| Compound | Symmetry | System | Functional | Remark | Computed energy band gap [eV] | observed |
|---|---|---|---|---|---|---|
| Tl₃AsS₄ | Pnma, orthorhombic | at the r2SCAN+rVV10 geometry | HSE06 | - | 2.18 | band gap = 1.8 eV |
| cadmium(II) telluride | - | at the r2SCAN+rVV10 geometry | QSGW with the vertex | - | 1.94 | band gap = 1.44 eV (298 K) |
| KGaSnSe₄ | I222, orthorhombic | - | HSE06+D3 | - | 2.58 | KGaSnSe4 (β, monoclinic): band gap = 1.73 eV (composition K0.996Ga1.038Sn0.963Se4) |
| rock-salt AgBr | Fm-3m | on the r2SCAN structure | DD-RSH-CAM with spin-orbit coupling | - | 2.90 | band gap = 2.68 eV (NaCl structure, indirect, at low temperature) |
| tetragonal perovskite lead titanium oxide | - | geometry: r2SCAN | PBE0 | - | 3.78 | - |
| chalcopyrite cadmium tin diarsenide | I4̄2d, tetragonal | - | HSE06, corrected for spin-orbit coupling | - | 0.13 | band gap = 0.26 eV (chalcopyrite, 0 K) |
| SmBiW₂O₉ | Pnma, orthorhombic | geometry: r2SCAN | TASK | 4f levels left out | 3.93 | - |
| paraelectric RDP | I4̄2d, tetragonal | - | PBE | - | 5.38 | - |
| Cd₄As₂I₃ | Pa3̄, cubic | - | MS2 | - | 1.70 | - |
| 3R-silver indium oxide | - | geometry: r2SCAN | HSE06 | - | 1.61 | band gap = 1.9 eV (α, delafossite) |
| Cs₂ZnSn₃Se₈ | P2₁2₁2₁, orthorhombic | at the r2SCAN+rVV10 geometry | HISS | - | 2.35 | band gap = 2.12 eV (orthorhombic) |
| rutile magnesium difluoride | P4₂/mnm, tetragonal | geometry: r2SCAN | B3LYP | - | 9.71 | band gap = 12.0 eV |
| strontium lithium aluminum nitride | P1̄, triclinic | geometry: r2SCAN | LC-ωPBE | - | 9.23 | band gap = 4.7 eV |
| TlAsS2 | P21/c | on the r2SCAN+rVV10 structure | LC-ωPBE | - | 6.52 | band gap = 2.25 eV (lorandite, single crystal, polarized optical spectroscopy) |
| BaV2O5(SeO3) | Pnma | - | HSEsol | - | 3.33 | band gap = 2.13 eV (powder, UV-vis diffuse reflectance) |
| CsYZnSe₃ | Cmcm, orthorhombic | at the r2SCAN+rVV10 geometry | evGW0 | - | 4.00 | band gap = 2.41 eV ((010) face, optical) |